Calculated properties

Crystal  Symmetry  System  Functional  Volume [Å³ per atom]  experiment
SrCu2SiS3Se  P1  -  r2SCAN  21  -
ordered SrSe0.5Te0.5  P4/mmm  -  r2SCAN  34  -
GaSb2BAs4  P3m1  -  LDA  23  -
Ni2CuAl  I4/mmm  -  WC  11  -
Mo6RhAg  Pm-3  -  r2SCAN  15  -
CuSnBi  P63mc  -  PET-MAD-S 1.6 (machine-learned potential)  24  -
CaPd2PSi  I4mm  -  r2SCAN  17  -
MgTiIrAl  F-43m  -  r2SCAN  15  -
SrTa2Pt2  I4/mmm  -  PET-OMat-S (machine-learned potential)  22  -
LaScO3  R3c  -  r²SCAN+D3(BJ)  13  LaScO3 (Pnma): volume 13.31 Å³/atom (diffraction)
CuPt-ordered In0.5Al0.5P  R3m  -  BEEF-vdW  24  -
K2PdS2  Immm  -  r2SCAN  24  -
Ca2CdWO6  I4/m  P = 6 GPa  r2SCAN  12  -
ordered Sc0.2Ga0.8N  I4/m  -  r²SCAN+D3(BJ)-ATM  10  -
In2Ga5P4As3  Cm  -  PBEsol  23  -
Rb2Li2ThO4  C2/m  -  LDA  15  -
PtSi2  Fm-3m  -  PBEsol  16  -
Mg2In2S2Se3  P-3m1  -  HSE06+D3  24  -
SrAu2ZnGa  I-4m2  -  TM  21  -
Pb3SnS4  R-3m  -  BEEF-vdW  27  -
K2PtF4  P4/mmm  -  PBEsol  18  -
Ru2CoAl4  R-3m  +2% uniaxial strain along [11-20]  SOGGA  14  -
Rb3Sc2AlSb3H3  R3  -  LDA  27  -
B2 NiMn  -  -  HSE06  13  volume 13.23 Å³/atom (diffraction)
CaZn4Se5  I-4m2  -  r2SCAN  25  -
Al5InAs6  P-31m  -  PET-OMat-S (machine-learned potential)  20  -
Ti3SiN2  P63/mmc  -  r2SCAN  11  -
CsNaO  P4/nmm  -  PBEsol  21  -
Zr3ScCd4  I4mm  -  MACE-MPA-0 (machine-learned potential)  22  -
ordered Cd0.75Zn0.25Te  Amm2  -  LDA  32  -
Ba3Cr2S6  I4/mmm  -  HSE06  25  -
TiCd2Sn  P4/mmm  -  LAK  21  -